compound & space group & case & theory & remark & result & experiment \\
\hline
Nb$_4$O$_5$ & P4$_2$/nmc, tetragonal & iron dopant on a niobium site (Fe$_\text{Nb}$), substitution level 1/16 & HSEsol & doubtful: the cells may be in different spin or electronic states, so their differences needn't come from the stated change & DOS within ~0.4 eV of E$_F$ 0.072 states/eV per atom & - \\
Na2CdSnS4 & I-4 & - & r2SCAN & - & volume per atom 26.7 Å^3/atom & - \\
HgZn2Se2Te & P3m1 & - & MS0 & - & calculated E$_{gap}$ 0.21 eV & - \\
In$_7$Te & Fm$\bar{3}$m, cubic & neutral interstitial indium (In$_\text{i}$), supercell of 32 atoms & r2SCAN & - & maximum host-atom displacement 0.886 Å & - \\
MgLu$_2$Ge$_2$ (100) surface & P4/mbm, tetragonal & t$_{film}$ = 14.1 Å & HSE06 & doubtful: it includes the strain energy of another functional's geometry & E$_{surf}$ 1.47 J m⁻² & - \\
Ga$_2$Al$_3$As$_2$Sb$_3$ & R3m, rhombohedral & - & PET-OMAD-S+D3(BJ) (machine-learned potential) & - & elastic stiffness constant C$_{44}$ 25.94 GPa; Poisson's ratio from the Hill-averaged bulk and shear moduli 0.292; empirically estimated Vickers hardness 4.308 GPa; polycrystalline P-wave velocity 4.509 km/s; polycrystalline transverse sound velocity 2.445 km/s; Θ$_D$ (elastic) 275.6 K & - \\
chalcopyrite AgGaSe$_2$ & I$\bar{4}$2d, tetragonal & cadmium dopant on a gallium site (Cd$_\text{Ga}$), substitution level 1/10 & PBEsol & - & substitutional energy 0.85 eV & - \\
Ru$_2$GeSn & P4/mmm, tetragonal & - & MACE-MPA-0 (machine-learned potential) & without LO-TO splitting & maximum zone-center phonon frequency (no LO-TO splitting) 211 1/cm & - \\
ScPd5Ag2 & I4/mmm & - & r2SCAN & - & lattice parameter a 4.027 Å; lattice parameter c 15.67 Å; crystallographic density D$_x$ 10.36 g/cc; nearest-neighbor distance averaged over all atoms 2.794 Å; minimum nearest-neighbour distance 2.781 Å & - \\
U$_4$CoPt$_3$Sn$_2$ & Amm2, orthorhombic & - & PBEsol & - & DOS within ~0.4 eV of E$_F$ 2.272 states/eV per atom; spin polarization near the Fermi level 65.22 %; maximum atom-resolved spin moment 1.540 Bohr magnetons & - \\
CoPt$_5$Ni$_4$ (110) surface & P4/mmm, tetragonal & t$_{film}$ = 7.6 Å & AM05 & - & net spin moment 0.63 Bohr magnetons per atom & - \\
Pd$_3$InSn$_2$ & C2/m, monoclinic & zinc dopant on an indium site (Zn$_\text{In}$), substitution level 1/6 & HSE06 & - & substitutional energy 0.42 eV & - \\
Sr$_3$Au$_2$In$_7$ & C2/m, monoclinic & - & r2SCAN & - & heat of formation -0.51 eV/atom & - \\
W$_3$P & C2, monoclinic & sulfur dopant on a phosphorus site (S$_\text{P}$), substitution level 1/8 & vdW-DF-C09 & - & DOS within ~0.4 eV of E$_F$ 0.603 states/eV per atom & - \\
Y$_3$Cu$_2$ (110) surface & Cmmm, orthorhombic & t$_{film}$ = 8.5 Å & PBEsol & - & DOS within ~0.2 eV of E$_F$ 1.069 states/eV per atom & - \\
Ga$_2$Te$_5$ (101) surface & I4/m, tetragonal & t$_{film}$ = 5.1 Å & N12-SX & - & calculated minimum direct band gap 1.712 eV & Ga2Te5 (I4/m): smallest direct gap = 1.36 eV (film, optical absorption corrected for scattering) \\
Y$_3$Cu$_3$AlIn$_2$ & Amm2, orthorhombic & - & PET-OMat-S (machine-learned potential) & - & Hill-averaged shear modulus G$_H$ 42.67 GPa; Hill-averaged Young's modulus 107.8 GPa; highest phonon frequency at q = 0 for the cell used in the calculation 245.8 1/cm; enthalpy of mixing ΔH$_{mix}$ from the P$\bar{6}$2m end members YCuIn and YCuAl 2.458 meV atom⁻¹; Poisson's ratio from the Hill-averaged bulk and shear moduli 0.263; polycrystalline P-wave velocity 4.546 km/s & - \\
In$_2$Ga$_3$PSb$_4$ & Cm, monoclinic & neutral indium monovacancy (V$_\text{In}$) (site 1 of 2), vs. pure elements, 30 atoms/cell & r2SCAN & doubtful & E$_f$ 1.90 eV & - \\
MgSc$_2$Pt$_2$ (100) surface & P4/mbm, tetragonal & t$_{film}$ = 11.2 Å & PET-OMAD-S (machine-learned potential) & - & E$_{surf}$ 1.52 J m⁻² & - \\
CaPdGa$_2$Ge (100) surface & I4mm, tetragonal & t$_{film}$ = 6.2 Å & r2SCAN+SOC & - & DOS within ~0.2 eV of E$_F$ 0.467 states/eV per atom & - \\
Al$_4$As$_3$Sb & Cm, monoclinic & sulfur dopant on an arsenic site (S$_\text{As}$) (site 4 of 4), x_S = 16.7% & LAK & - & calculated largest spacing between adjacent energy levels near the Fermi level 1.206 eV; calculated energy separation between the highest filled and lowest empty states 0.000 eV & - \\
HfPd$_2$Cu (110) surface & P4/mmm, tetragonal & t$_{film}$ = 7.1 Å & PBEsol & - & E$_{surf}$ 1.59 J m⁻² & - \\
PdS & P6$_3$/mmc, hexagonal & - & PBEsol & - & volume per atom 15.8 Å^3/atom & PdS (P42/m): volume = 17.08 Å³/atom (diffraction) \\
BaCaCuAl & R3m & - & r2SCAN+rVV10 & - & DOS within ~0.4 eV of E$_F$ 0.866 states/eV per atom & - \\